Simulation summary

Be₂K₂MgSe₄ (C2/m) by r2SCAN → theoretical band gap 3.31 eV
BaO₆PV (P2₁/c) by HSE06 → theoretical band gap 4.10 eV
Cs2RbYF6 (Fm-3m) by HSE06 → theoretical band gap 8.42 eV
AsMgO₆Pt (P3̄1c) by HSE06 → theoretical band gap 0.00 eV
BaNiS₄Sc₂ (Cmcm) by HSE06 → theoretical band gap 0.67 eV
NaAg2AcF8 (I422) by HSE06 → theoretical band gap 3.12 eV
Nb₂S₁₀Si (P2₁2₁2) by r²SCAN+rVV10 → theoretical band gap 0.59 eV
Ag₁₅Nb₂S₂₀V₃ (P4̄2m) by r²SCAN+rVV10 → theoretical band gap 0.91 eV
GaAlO3 (Pna21) by HSE06 → theoretical band gap 5.29 eV; vs experimental value: GaAlO3 (alloy, R-3c): band gap 6.45 eV (film, XPS energy-loss onset)
CeCo₃F₁₂Hg₂ (C2/m) by HSE06 → theoretical band gap 1.39 eV
Ge₂K₂Se₅ (P2₁/m) by HSE06 → theoretical band gap 2.93 eV
Ge₂Se₃ (R3̄m) by HSE06 → theoretical band gap 0.00 eV; vs experimental value: Ge2Se3 (amorphous): optical gap 1.8 eV
Bi₂Cl₇Cs (Cmmm) by HSE06 → theoretical band gap 2.59 eV
Cl₆Cs₂IPd (I4/mmm) by r²SCAN+rVV10 → theoretical band gap 0.00 eV
Au₂CuPS₄ (P1) by HSE06 → theoretical band gap 1.77 eV
Bi₈CoPt₃ (P2/m) by r²SCAN+rVV10 → theoretical band gap 0.00 eV
InAl3As4 (P-43m) by GW (G0W0 from r²SCAN) → theoretical band gap 2.45 eV
Ho₄O₇S₃Si₂ (I4₁/amd) by HSE06 (remark: 4f levels left out) → theoretical band gap 3.62 eV
Ni₅Ti₆V (P2/m) by r2SCAN → theoretical band gap 0.00 eV
CsCu₂RbS₂ (P2₁/m) by r²SCAN+rVV10 → theoretical band gap 1.72 eV
As₂Cu₂Li₂Sr (R3̄m) by HSE06 → theoretical band gap 0.00 eV
CsLa(SeO3)2 (C2/c) by r2SCAN → theoretical band gap 4.50 eV
Br₆GeRbSc (P312) by r²SCAN+rVV10 → theoretical band gap 2.96 eV
BiK₃Pu₂Se₆ (C2/m) by HSE06 → theoretical band gap 2.68 eV